Simulation summary

HSE06+D3 run on S5TeTiW2 (space group No. 8), -0.5% biaxial strain parallel to (001) finished: theoretical band-gap energy = 0.77 eV
r²SCAN run on Ag7Cu (space group No. 225), +2% biaxial strain parallel to (100) finished: theoretical band-gap energy = 0.00 eV
PBEsol run on AsMg6Pd8Sb (space group No. 10), +0.5% biaxial strain parallel to (001) finished: theoretical band-gap energy = 0.00 eV
PBEsol+U+D3 run on AuBiO2 (space group No. 11) finished: theoretical band-gap energy = 0.71 eV
PBEsol run on Lu2NbO7Sc (space group No. 8) finished: theoretical band-gap energy = 4.01 eV
GLLB-SC run on C20H14N4 (space group No. 2) finished: theoretical band-gap energy = 3.00 eV
r²SCAN0 run on BrCdCl2Rb (space group No. 123), uniaxial strain ∥ [001]: +2% finished: theoretical band-gap energy = 3.89 eV
HSE12s run on AlFeOsTi (space group No. 216), +3.6% biaxial strain parallel to (001) finished: theoretical band-gap energy = 0.00 eV
r²SCAN run on NbPt5Zn2 (space group No. 139), -2% biaxial strain parallel to (001) finished: theoretical band-gap energy = 0.00 eV
HISS run on AgAl2S4 (space group P-42m), +1.5% biaxial strain in the (001) plane, other dimensions held finished: theoretical band-gap energy = 0.00 eV
evGW0@PBEsol run on Ga4GePb4S12 (space group No. 114), +3.6% biaxial strain parallel to (001) finished: theoretical band-gap energy = 3.23 eV; vs expt.: unstrained Ga4GePb4S12 (P-421c): band gap 2.28 eV (optical absorption edge)
HSE06 run on AlTaZr (space group No. 194) finished: theoretical band-gap energy = 0.00 eV
PBEsol run on Mn4Ni5Pt (space group No. 12) finished: theoretical band-gap energy = 0.00 eV
PBEsol+DMFT run on Ni2Co3RuSi4 (space group Pmm2) finished: theoretical band-gap energy = 0.00 eV
PBEsol+DMFT run on CrPd2Rh (space group No. 123) finished: theoretical band-gap energy = 0.00 eV
r²SCAN run on Au2Sb2Sn (space group No. 166), -1.5% biaxial strain parallel to (0001) finished: theoretical band-gap energy = 0.00 eV
PBE0 run on O4Sn2Ti (space group No. 135), +4.5% biaxial strain parallel to (001) finished: theoretical band-gap energy = 2.93 eV; vs expt.: O4Sn2Ti (P42/mbc): optical gap 1.5 eV (roughly, the onset of the photovoltage, at an unstated temperature, by surface photovoltage spectroscopy, on a powder)
HSE06 run on O7SrTi2Zr (space group No. 5) finished: theoretical band-gap energy = 5.65 eV
mBEEF run on HfIn2Pt12Zr (space group No. 139) finished: theoretical band-gap energy = 0.00 eV
HSE06 run on AlGa4InP6 (space group No. 25), uniaxial strain ∥ [001]: +3% finished: theoretical band-gap energy = 2.10 eV
HSE06 run on GdCu2O4 (space group I41/a) finished: theoretical band-gap energy = 0.00 eV
rMS-RPBEl run on rock-salt tin monoselenide (space group No. 225), ε_biax = +2.25% in the (111) plane, all other strains zero finished: theoretical band-gap energy = 0.00 eV; vs expt.: unstrained SnSe (phase not stated): band gap 0.9 eV (indirect, bulk)
GW (G₀W₀@r²SCAN) run on Cs2InBiI6 (space group Fm-3m) finished: theoretical band-gap energy = 1.15 eV
r²SCAN run on GeO4Ti (space group No. 82), ε_biax = +1.5% in the (001) plane, all other strains zero finished: theoretical band-gap energy = 4.70 eV
HSE06 run on AuSiY (space group No. 194) finished: theoretical band-gap energy = 0.00 eV
PBEsol run on BaF2Mg (space group No. 166) finished: theoretical band-gap energy = 0.00 eV
HSE06+D3 run on yttrium oxychloride (space group No. 59) finished: theoretical band-gap energy = 6.61 eV
LDA run on Ni2PtSi (space group No. 51) finished: theoretical band-gap energy = 0.00 eV
HSE06 run on potassium ytterbium diselenide (space group No. 194) (remark: 4f levels left out) finished: theoretical band-gap energy = 2.88 eV
PBEsol run on Mn4TaTi3 (space group No. 69) finished: theoretical band-gap energy = 0.00 eV
PBEsol run on CuIn5Pd4 (space group No. 156), +2% biaxial strain parallel to (0001) finished: theoretical band-gap energy = 0.00 eV
HSE06 run on Ga2SeTe2 (space group No. 44), uniaxial strain ∥ [100]: +1.5% finished: theoretical band-gap energy = 1.92 eV; vs expt.: unstrained Ga2SeTe2 (defect zincblende with ordered vacancy planes, F-43m): band gap 1.22 eV (optical transmission and reflectance)